Calculated properties

Formula  Symmetry  experimental value  Functional  Result
orthorhombic BaSm2CuO5  Pnma, no. 62  a = 12.405, b = 5.744, c = 7.283 Å (diffraction, on the paper's own axes)  revPBE+D3  cell parameter a 12.372 Å; lattice parameter b 5.763 Å; lattice constant c 7.302 Å
monoclinic In4(P2S6)3  P21/c, no. 14  -  hybrid DFT (HSE06)  cell parameter a 7.598 Å; lattice parameter b 10.601 Å; lattice constant c 18.392 Å; interaxial angle β 105.82 degrees
rock-salt YS  Fm-3m  a = 5.5 Å (NaCl structure)  PBE+D3  cell parameter a 5.467 Å
PtSe2  P-3m1  a = 3.728, c = 5.081 Å (1T)  HSE06+D3  cell parameter a 3.717 Å; lattice constant c 4.782 Å
Fe2Ge3  P-4c2  a = 5.599, c = 8.953 Å (single crystal, 298 K, single-crystal X-ray diffraction)  HSE06+D3  cell parameter a 5.594 Å; lattice constant c 8.937 Å
orthorhombic rhodium monogermanide  Pnma, no. 62  a = 5.7, b = 3.25, c = 6.48 Å (diffraction, on the paper's own axes)  rVV10  cell parameter a 5.743 Å; lattice parameter b 3.432 Å; lattice constant c 6.500 Å
monoclinic KEuSiS4  P21, no. 4  -  DFT (PBE)  cell parameter a 6.620 Å; lattice parameter b 6.720 Å; lattice constant c 8.751 Å; interaxial angle β 107.12 degrees
orthorhombic caesium tetrachloromercurate  Pnma, no. 62  a = 9.773, b = 7.528, c = 13.373 Å (diffraction, on the paper's own axes)  vdW-DF3-opt2  cell parameter a 9.862 Å; lattice parameter b 7.435 Å; lattice constant c 13.115 Å
monoclinic sodium triborate  P21/c, no. 14  -  r²SCAN+D4  cell parameter a 8.825 Å; lattice parameter b 11.078 Å; lattice constant c 12.043 Å; interaxial angle β 90.05 degrees
marcasite-type chromium diantimonide  -  a = 6.027, b = 6.874, c = 3.272 Å (diffraction, on the paper's own axes)  DFT (r2SCAN)  cell parameter a 6.084 Å; lattice parameter b 6.957 Å
cubic ytterbium(III) phosphide  Fm-3m, no. 225  a = 5.542 Å (rock salt (NaCl type), single crystal, 300 K, X-ray diffraction)  OFR2  cell parameter a 5.555 Å
spinel CdCr2O4  Fd-3m  a = 8.6 Å (H1_1 (spinel type), diffraction)  DFT (PBEsol)  cell parameter a 8.554 Å
scheelite-type lead tungsten oxide  I41/a, no. 88  a = 5.462, c = 12.048 Å (PbWO4-I, scheelite type)  MS2  cell parameter a 5.464 Å; lattice constant c 11.991 Å
alpha-quartz-type gallium(III) arsenate  P3121, no. 152  a = 4.986, c = 11.375 Å (173 K, diffraction)  RPBE  cell parameter a 5.218 Å; lattice constant c 11.790 Å
tetragonal SrC2  I4/mmm  a = 4.12, c = 6.69 Å (C11)  vdW-DF-cx  cell parameter a 4.059 Å; lattice constant c 6.773 Å
rock-salt europous oxide  -  a = 5.142 Å (NaCl type, 298 K)  vdW-DF-cx  cell parameter a 4.985 Å